{"compound": "InAl3As4", "space_group": "Cm", "method": "PET-OMat-S+D3(BJ) (machine-learned potential)", "energy of formation [eV/atom]": -0.3}
{"compound": "SnGeSi4 (010) surface", "space_group": "Imm2, #44", "system": "H-passivated thin film, t = 12.0 Å", "method": "WC", "remark": "doubtful: it includes the strain energy of another functional's geometry", "surface energy relative to the bulk and H2 molecules [J/m²]": 0.201}
{"compound": "c-BN (110) surface", "system": "5.1 Å slab", "experiment": "BN (cubic, F-43m): electron affinity = -0.3 eV", "method": "HSE06@PBE", "electron affinity [eV]": 3.3}
{"compound": "GeBi2Te4", "system": "sheet, at an in-plane biaxial strain of +3%", "method": "DFT (PBE)", "remark": "doubtful", "electron affinity [eV]": 4.7}
{"compound": "Ti2Nb3CN4 (010) surface", "space_group": "Immm, #71", "system": "8.6 Å slab", "method": "DFT (PBE)", "remark": "doubtful: it includes the strain energy of another functional's geometry", "surface energy [J/m2]": 1.2}
{"compound": "ordered GeS0.5Se0.5", "space_group": "P2_1/m, #11", "method": "DFT-LDA", "hole mass (harmonic mean over directions) [m_e]": 0.466}
{"compound": "Li2SnF6", "space_group": "P-31m", "system": "(10-10) surface, 17.5 Å film", "method": "RPBE", "ionization energy [eV]": 8.4}
{"compound": "CdZn2O3", "space_group": "P31m", "method": "DFT-LDA", "remark": "doubtful: it includes the strain energy of another functional's geometry", "energy of formation [eV/atom]": -1.5}
{"compound": "rocksalt NaCl (110) surface", "space_group": "Fm-3m, #225", "system": "7.9 Å slab", "experiment": "NaCl (Fm-3m): surface energy = 0.3 J/m² (single crystal)", "method": "DFT-LDA", "remark": "doubtful: it includes the strain energy of another functional's geometry", "surface energy [J/m2]": 0.4}
{"compound": "TaV2Nb3N6", "space_group": "P-62m", "system": "(10-10) surface, 4.3 Å film", "method": "MS2", "calculated band gap [eV]": 0.0}
{"compound": "CdCl2", "space_group": "R-3m, #166", "system": "sheet, 1-layer slab", "method": "rev-vdW-DF2", "ionization energy [eV]": 8.1}
{"compound": "Sr2ScVO6", "space_group": "I4/m, #87", "method": "DFT-LDA", "calculated band gap [eV]": 1.4}
{"compound": "Al3P2As (100) surface", "space_group": "I-4m2, #119", "system": "5.9 Å slab", "method": "DFT (PBEsol)", "ionization energy [eV]": 5.5}
{"compound": "Na3PaF8", "space_group": "I4/mmm", "system": "Cd substituting for Na (site 1 of 2), 1 in 6", "method": "B3LYP", "remark": "doubtful: the k-mesh, or the interpolation on it, may be too coarse", "calculated gap between filled and empty levels [eV]": 0.394}
{"compound": "Pb3S2Se (11-20) surface", "space_group": "P-3m1, #164", "system": "8.4 Å slab", "method": "DFT (PBE)", "surface energy [J/m2]": 0.3}
{"compound": "ordered Si0.5Ge0.5", "space_group": "Imm2, #44", "system": "C_Ge center, -1.2% (110) epitaxial strain, dopant fraction 1/16", "method": "DFT (PBE)", "lattice constant a [Å]": 3.921, "lattice constant b [Å]": 3.906, "lattice constant c [Å]": 5.545, "mean distance from the doped site to its 4 nearest neighbours [Å]": 2.018, "change in volume per atom [%]": -2.131}
{"compound": "ZnSiO3", "space_group": "C2/m, #12", "system": "V_Zn[0] center, 30-atom supercell", "method": "AM05", "net spin moment of the cell [μB]": 2, "largest spin moment on one atom [μB]": 0.275}
{"compound": "WMoSi4", "space_group": "Cmmm", "method": "vdW-DF-cx", "calculated band gap [eV]": 0.0}
{"compound": "α-V2O5 (010) surface", "space_group": "Pmmn, #59", "system": "11.5 Å slab", "experiment": "V2O5 (Pmmn): electron affinity = 6.46 eV", "method": "HSE06 hybrid DFT", "electron affinity [eV]": 5.0}
{"compound": "ordered Sn0.375Si0.125Ge0.5", "space_group": "P-43m, #215", "method": "DFT (PBEsol)", "energy of formation [eV/atom]": 0.1}
{"compound": "NaTaO3", "space_group": "R3c, #161", "experiment": "NaTaO3 (perovskite, Pnma): band gap = 4.0 eV (powder, diffuse reflectance)", "method": "HSE06@PBE", "calculated band gap [eV]": 4.6}
{"compound": "AgPb", "system": "(110) film, about 13 Å thick, with Hg for the outermost Ag", "method": "BLYP", "density of states within about 0.2 eV of the Fermi level [states/eV per atom]": 0.506}
{"compound": "ordered GaSe0.75S0.25", "space_group": "P3m1, #156", "system": "Ge_Ga center (site 1 of 4), 1 out of 16", "method": "PBE+D3(BJ)", "remark": "doubtful: the moment doesn't fit the electron count, so bands are partly filled on this k-mesh", "net spin moment of the cell [μB]": 0.759, "largest spin moment on one atom [μB]": 0.080}
{"compound": "NbW3", "space_group": "P4/mmm, #123", "method": "DFT (PBEsol)", "lattice constant a [Å]": 4.498, "lattice constant c [Å]": 3.175}